Computed values

PBEsol predicts that body-centered cubic tungsten has a V/N of 15.7 Å3/atom. In the lab, it shows a volume of 15.85 Å³/atom (diffraction).
rev-vdW-DF2 predicts that TiMoSeTe3 in P3m1 has a unit-cell parameter a of 3.546 angstrom, a unit-cell parameter c of 13.76 angstrom, a crystal density of 6.710 g/cc, an average nearest-neighbor distance of 2.698 angstrom, a minimum first-shell distance around Se of 2.581 angstrom and a first-shell Se bond distance (max.) of 2.581 angstrom.
PBEsol gives Li4NbO4 in I4/m (at 4 GPa) a unit-cell parameter a of 7.516 angstrom, a unit-cell parameter c of 3.207 angstrom, a crystal density of 3.386 g/cc, an average nearest-neighbor distance of 1.886 angstrom, a minimum first-shell distance around O of 1.881 angstrom and a first-shell O bond distance (max.) of 2.028 angstrom.
PBE gives ordered Mg2Sn0.5Si0.5O4 in F-43m (under biaxial strain of +3% in the (001) plane, other dimensions fixed) an average nearest-neighbor distance of 1.910 angstrom, a minimum first-shell distance around Sn of 1.989 angstrom and a first-shell Sn bond distance (max.) of 1.989 angstrom.
PBE+D3(BJ) predicts that aluminium phosphate (AlPO4) in P63mc has a calculated smallest direct gap of 5.356 eV.
PET-OMat-S (machine-learned potential) predicts that Ta4CrC5 in R-3m has a V/N of 10.8 Å3/atom.
r²SCAN predicts that wurtzite Si0.5Ge0.5 (under uniaxial strain of -1.2% in the [0001] direction) has a V/N of 21.1 Å3/atom.
PET-MAD-S 1.6 (machine-learned potential) predicts that RuNiAl2 in Cmmm (under uniaxial strain of +1% in the [100] direction) has a V/N of 12.6 Å3/atom.
PBE gives magnesium plumbide (Mg2Pb) in Fm-3m a V/N of 27.5 Å3/atom. When Mg2Pb (Fm-3m) is measured, the volume is 26.62 Å³/atom (diffraction).
r²SCAN gives WSeTe in P-3m1 (remark: doubtful: it includes the strain energy of another functional's geometry) an E_f of -0.31 eV/atom.
PBEsol predicts that HfZr2O6 in C2 has a mean distance d_avg of the 4 nearest atoms from the Zr site of 1.956 angstrom.
PBE gives Ta2NbN3 in P-62m a mean density of states in a window of roughly ±0.4 eV centred on EF of 0.077 states/eV per atom.
PBE predicts that LiH2OCl in Cmcm (+1.5% biaxial strain in the (100) plane) has a first-shell Li bond distance (max.) of 2.087 angstrom and an ε⊥ (normal to the (100) plane) of -0.938 %.
PBEsol gives Au5CuSn6 in P-3m1 (-1.6% biaxial strain parallel to (0001)) a mean density of states in a window of roughly ±0.4 eV centred on EF of 0.333 states/eV per atom and an average in-plane normal stress (+ tensile, − compressive) of -2.716 GPa.
PBE gives MnCoPdNi in Pmm2 (under biaxial strain of +4.5% in the (001) plane, other dimensions fixed) a magnetization M of 1.62 μB/atom.
PET-MAD-S 1.6 (machine-learned potential) gives WNbO4 in Cmmm (+3% biaxial strain parallel to (001)) a lowest Γ-point phonon frequency excluding acoustic modes (imaginary reported as negative) of 156.8 cm-1.